| formula | space group | theory | volume [Å³ per atom] | measured |
|---|---|---|---|---|
| Hf3Cu | Pm-3n, cubic | r2SCAN | 19 | - |
| Ca12Cu6Al | Im-3, cubic | r2SCAN | 28 | - |
| Li3TlTiS4 | P-43m | r2SCAN+rVV10 | 25 | - |
| Sr2PdPt2 | Immm, orthorhombic | r2SCAN | 23 | - |
| MoRuGe | P-6m2 | r2SCAN | 14 | - |
| Rb2NpCl6 | Fm-3m, cubic | r2SCAN+rVV10 | 30 | - |
| Ba2Pd6SnAs | R-3m, rhombohedral | r2SCAN | 23 | - |
| ZrVRu2 | Fm-3m, cubic | r2SCAN | 15 | - |
| KPbRhBr6 | P-31c | r2SCAN+rVV10 | 33 | - |
| Y2Ni2Si | Immm, orthorhombic | r2SCAN | 18 | - |
| LiPO2F2 | C2/c, monoclinic | r2SCAN | 15 | - |
| SrCd2UO6 | R3, rhombohedral | r2SCAN | 15 | - |
| LiInZrSe3 | Cmcm, orthorhombic | r2SCAN | 25 | - |
| NbCoRu2 | P4/mmm | r2SCAN | 14 | - |
| CsAcSiSe4 | P21/m | r2SCAN+rVV10 | 32 | - |
| C16H12K2N4O22U | P-1, triclinic | r2SCAN+U | 11 | - |
| HfRuAl | P-62m | r2SCAN | 17 | - |
| Ca3AuSb2 | Pnma, orthorhombic | r2SCAN+rVV10 | 28 | - |
| LaFeN3 | P21/m, monoclinic | r2SCAN | 13 | - |
| RuPd3Al4 | P4/mmm, tetragonal | r2SCAN | 14 | - |
| C4H14Br4N2Pb | P-1, triclinic | r2SCAN+rVV10 | 13 | volume = 13.11 Å³/atom (173 K, diffraction) |
| C14H14N2O3 | P-1, triclinic | r2SCAN+rVV10 | 9 | - |
| Li2PbTiO4 | Pmn21, orthorhombic | r2SCAN | 13 | - |
| CsGdW2O8 | P-3m1, trigonal | r2SCAN | 22 | - |
| C36H26N8 | P-1, triclinic | r2SCAN+rVV10 | 9 | - |
| C3H6O2 | P21/c | r2SCAN+rVV10 | 8 | volume = 9.15 Å³/atom (diffraction) |
| K2ZnPb | Cmcm | r2SCAN | 36 | - |
| Pt6InSb | P4/mmm | r2SCAN | 16 | - |
| C10H8N2O4Zn | P-1, triclinic | r2SCAN+rVV10 | 10 | - |
| LaNiAl | P21/c, monoclinic | r2SCAN | 21 | - |
| Sr2AuGa5 | Cmcm, orthorhombic | r2SCAN | 22 | - |
| ScRhIn4Ga | P4/mmm | r2SCAN | 21 | - |